First-principles data

Formula & Symmetry & System & Theory & Remark & Result & experiment \\
\hline
ScTeCl & Pmmn, no. 59 & - & RPA@r2SCAN & - & energy of formation -1.79 eV/atom & - \\
Ag$_{2}$CuF$_{4}$ & Cmce, no. 64 & +1% (001) biaxial strain, out-of-plane dimension fixed & SevenNet-0 (machine-learned potential) & doubtful: it relaxed to a cell whose proportions differ from the given one's by over 8% & energy relative to the unstrained cell 0.909 meV/atom; mean in-plane stress, positive in tension 0.880 GPa & - \\
Na2AgCl & Cmcm & - & PBEsol & - & calculated band gap 0.00 eV & - \\
ZrNbSi$_{2}$Sb$_{2}$ & P4mm, no. 99 & lattice fixed to that of ZrNbSi$_{2}$As$_{2}$ & WC & - & density of states within about 0.2 eV of the Fermi level 0.238 states/eV per atom & - \\
Pd$_{3}$PtNi$_{6}$ & Cm, no. 8 & Cm-ordered, unlike-pair fraction 41% & PBEsol & - & calculated band gap 0.00 eV & - \\
Ti$_{2}$RuSi$_{2}$ & P4/mbm, no. 127 & -1.6% strain applied along the [100] axis & PET-OMAD-S (machine-learned potential) & - & volume 14.2 Å³/atom & - \\
VCrIr$_{6}$ & P4/mmm, no. 123 & - & SevenNet-l3i5 (machine-learned potential) & - & elastic constant C44 219.0 GPa; Poisson's ratio (Hill average) 0.280; longitudinal speed of sound in a polycrystal 5.451 km/s; transverse speed of sound in a polycrystal 3.015 km/s; elastic Debye temperature 414.4 K & - \\
TaSi$_{2}$ & C2/m, no. 12 & -2% strain applied along the [001] axis & PET-OMAD-S (machine-learned potential) & - & volume 15.7 Å³/atom & unstrained TaSi2 (P6422): volume = 14.47 Å³/atom (diffraction) \\
SrPtIn6 & P4/mmm & - & MACE-MPA-0 (machine-learned potential) & - & lowest optical phonon at the zone centre (negative if imaginary) 34.35 cm⁻¹ & - \\
Co$_{4}$Ga$_{3}$Sn & P4/mmm, no. 123 & +0.75% strain applied along the [100] axis & MS0 & - & calculated band gap 0.00 eV & - \\
Rh$_{2}$CuAl & P2/m, no. 10 & - & r2SCAN & - & density 9.278 g/cm³; mean distance to the nearest neighbour 2.578 Å; lattice constant a 4.352 Å; lattice constant b 2.765 Å; lattice constant c 4.673 Å; β of the conventional cell 109.4 ° & - \\
Ge$_{3}$Si$_{4}$C$_{3}$ & Cm, no. 8 & at p = 4 GPa & r2SCAN & doubtful: the k-mesh, or the interpolation on it, may be too coarse & lattice constant a 18.25 Å; lattice constant b 3.313 Å; lattice constant c 4.757 Å; shortest distance from Ge to its first shell of neighbours 1.982 Å; longest distance from Ge to its first shell of neighbours 2.353 Å & - \\